Task: estimate the PBEsol result for AuCd-type MoPt.
Answer: volume 14.9 Å³ per atom

Q: What does SCAN give for MgMnMo2O8 (P2) (1 + 1 superlattice)?
A: The magnetic moment is 0.42 μB per atom.

Task: estimate the PBEsol result for Hf2Zr2CN2 (I-4m2, no. 119) (1:1 superlattice).
Answer: volume 13.6 Å³ per atom

Q: What does r2SCAN give for LuBiO4 (C2/c, no. 15)?
A: The formation energy is -2.18 eV per atom.

Task: estimate the r2SCAN result for ZnHg2TeSe2 (Cmc21, no. 36).
Answer: volume 29.1 Å³ per atom

Q: What does r2SCAN give for NbMo2Co3 (P-6m2, no. 187)?
A: The density of states within about 0.4 eV of the Fermi level is 0.980 states/eV per atom, the spin polarisation near the Fermi level is -22.31 % and the largest spin moment on one atom is 1.129 μB.

Q: What does HSE06 give for Sc2Zr3Ti3P4 (Pmn21) (2 + 2 superlattice)?
A: The volume is 16.9 Å³ per atom.

Q: What does r2SCAN give for Mo3W3Si2 (R32) (1 + 1 superlattice)?
A: The density is 12.65 g/cm³, the mean distance to the nearest neighbour is 2.520 Å, the lattice constant a is 6.928 Å, the lattice constant c is 8.484 Å, the mean distance from Mo to its 14 nearest neighbours is 2.847 Å and the mean distance from W to its 14 nearest neighbours is 2.846 Å.

Q: What does HISS give for Ti2AgAu (Pmm2, no. 25) (1:1 superlattice) (remark: doubtful)?
A: The volume is 17.2 Å³ per atom.

Task: estimate the r2SCAN result for Y2AlSn2 (Immm).
Answer: density 5.773 g/cm³, mean distance to the nearest neighbour 2.960 Å, lattice constant a 4.250 Å, lattice constant b 6.642 Å, lattice constant c 9.011 Å and mean distance from Al to its 8 nearest neighbours 3.074 Å

Task: estimate the MACE-MPA-0 (machine-learned potential) result for CrRu2Zn2 (I4/mmm, no. 139).
Answer: elastic constant C44 105.4 GPa, Poisson's ratio (Hill average) 0.308, longitudinal speed of sound in a polycrystal 5.208 km/s, transverse speed of sound in a polycrystal 2.745 km/s and elastic Debye temperature 383.0 K

Task: estimate the LDA result for MgNbCo2 (Fm-3m, no. 225).
Answer: calculated band gap 0.00 eV

Q: What does MACE-MPA-0 (machine-learned potential) give for TaPd3 (Pmmn, no. 59)?
A: The volume is 15.5 Å³ per atom.
Experiment gives TaPd3 (I4/mmm) a volume of 15.01 Å³/atom (diffraction).

Q: What does HSE06 give for a sheet of PbSnSe2 (remark: doubtful)?
A: The ionization energy is 6.16 eV.

Q: What does PBEsol give for Ti4PdCu (Cmmm, no. 65)?
A: The density of states within about 0.4 eV of the Fermi level is 0.743 states/eV per atom.

Q: What does PBEsol give for ordered Ba0.5Sr0.5MgPH (P3m1, no. 156) (1:1 superlattice)?
A: The electron effective mass is 0.33 electron masses.

Task: estimate the r2SCAN result for 2H-CuGaO2 (P63/mmc, no. 194).
Answer: volume 10.9 Å³ per atom
Experiment gives CuGaO2 (R-3m) a volume of 11.32 Å³/atom (diffraction).

Q: What does LDA give for marcasite-type RuN2?
A: The formation energy is -0.06 eV per atom.

Task: estimate the v2-sregTM result for LaYOs4 (F-43m, no. 216) (1:1 superlattice).
Answer: density of states within about 0.4 eV of the Fermi level 1.084 states/eV per atom

Q: What does LDA give for BaNiS3 (P63/mmc, no. 194) (remark: doubtful: it includes the strain energy of another functional's geometry)?
A: The formation energy is -1.07 eV per atom.

Task: estimate the PBEsol result for RbHTe (P21/m, no. 11).
Answer: hole mass (harmonic mean over directions) 0.625 m_e

Q: What does HSE06 give for B2SbP (Pmc21, no. 26)?
A: The calculated band gap is 0.87 eV.

Task: estimate the LAK result for Mg2Zn4S4TeSe (Cm, no. 8) (remark: doubtful: it includes the strain energy of another functional's geometry).
Answer: formation energy -1.13 eV per atom

Q: What does PBEsol give for TiCoCu (Cmcm, no. 63)?
A: The volume is 12.2 Å³ per atom.